Crystal, Symmetry, Case, experiment, Functional, Remark, ΔH_f [eV/atom]
AuNiSn2, "R3, #146", -, -, LDA, doubtful: it includes the strain energy of another functional's geometry, -0.20
SnSi4Ge5, R3m, -, -, MACE-MPA-0 (machine-learned potential), -, 0.06
GeC7, P-43m, -, -, PBE+D3(BJ), -, 0.68
klockmannite copper(II) selenide, "P63/mmc, #194", starting from the P63/mmc structure, "formation enthalpy = -0.21 eV/atom (298 K, thermochemical tables)", rev-vdW-DF2, doubtful: it includes the strain energy of another functional's geometry, -0.11
CGeSn2, "P-4m2, #115", -, -, r²SCAN, -, 0.62
Al2Ga2InN6Y, "Cm, #8", -, -, GGA-PBEsol, -, -0.85
C5Hf6, "C2/m, #12", -, -, PET-OMat-S (machine-learned potential), -, -0.98
HfO6SiSn, "P2, #3", -, -, SevenNet-l3i5 (machine-learned potential), -, -2.44